DFT results

lutetium pyrosilicate [P2_1/c]; DD-r²SCANH; calculated band gap 8.42 eV [measured: Lu2Si2O7 (C2/m): optical gap 7.15 eV (10 K, exciton peak in synchrotron VUV luminescence excitation)]
TaPdGeSi [Pmn21]; GGA-PBEsol; lowest optical phonon frequency at Γ (imaginary shown as negative) 70.31 1/cm
cadmium selenide [P3_121]; r²SCAN; cell volume per atom 25.6 Å³ per atom [measured: CdSe (P63mc): volume 28.05 Å³/atom (diffraction)]
BTe [Fmm2], on the lattice of BSe; r²SCAN+D3(BJ); mean distance to the closest neighbouring atom 1.912 Å; mean Te-site bond distance (CN = 3) 2.166 Å